compound & space group & theory & remark & result & experimental value \\
\hline
HfLa2Se5 & Pnma, orthorhombic & HSE06 & - & calculated Eg 1.43 eV & - \\
Ni2SmP2 & I4/mmm, tetragonal & r2SCAN & - & volumetric mass density 7.62 g cm⁻³; E_compound − E_competing phases -16 meV per atom; total DOS at the Fermi energy 0.33 per eV per atom & - \\
defect chalcopyrite CdAl2S4 & I-4 & r2SCAN & - & calculated Eg 3.36 eV & band gap 3.94 eV (single crystal, 85 K, transmittance and reflectance) \\
Li3AlP2 & Cmce & r2SCAN & - & calculated Eg 1.90 eV & band gap 2.75 eV (orthorhombic, approximate value) \\
α-PbO2 & - & HSE06+D3 & - & cell volume per atom 13.2 Å3/atom & volume 13.49 Å³/atom (diffraction) \\
AgLuGe(11-21) surface & P-62m, hexagonal & PET-MAD (on structures that it relaxed, not DFT) & - & NH3 dissociation barrier starting from the gas-phase molecule, with energies and relaxed structures from a machine-learned interatomic potential 0.00 eV; activation energy for NH3* dissociation (ML potential energies and geometries) 0.97 eV & - \\
CrUO9S & P-1, triclinic & r²SCAN+rVV10 & - & volumetric mass density 4.41 g cm⁻³; E_compound − E_competing phases 44 meV per atom; cohesive energy 5.32 eV/atom & - \\
NpPo2 & P4/nmm, tetragonal & r2SCAN & - & formation energy per atom -0.97 eV/atom & - \\
CdLu2Se4(010) surface & P2/c, monoclinic & r²SCAN+rVV10 & - & IP 6.11 eV & - \\
ZnTe, doped with 10^19.3 cm⁻³ P, grown at 1000 °C with anion share 0 & - & r²SCAN & in holes, at the solubility limit & base-10 logarithm of the doping limit per cm³ 20.34 & - \\
Al2GaB3 & P-3m1, trigonal & r2SCAN & - & formation energy per atom 0.01 eV/atom & - \\
Cu5BaS4 & Cm, monoclinic & r2SCAN & - & formation energy per atom -0.67 eV/atom & - \\
GaIr3Sc2 & P63/mmc, hexagonal & r2SCAN & - & total magnetic moment per atom 0.00 μB per atom & - \\
ClSi–Si(CH3) dimer structure (ε = +1%) & - & PBE & - & strain plus steric repulsion energy 0.07 eV per dimer; IE 4.77 eV & - \\
ReNbO6 & R3, rhombohedral & HSE06 & - & calculated minimum direct energy gap 3.23 eV & - \\
Ta3Ba4O8N2 & I4/mmm, tetragonal & r2SCAN & - & formation energy per atom -2.82 eV/atom & - \\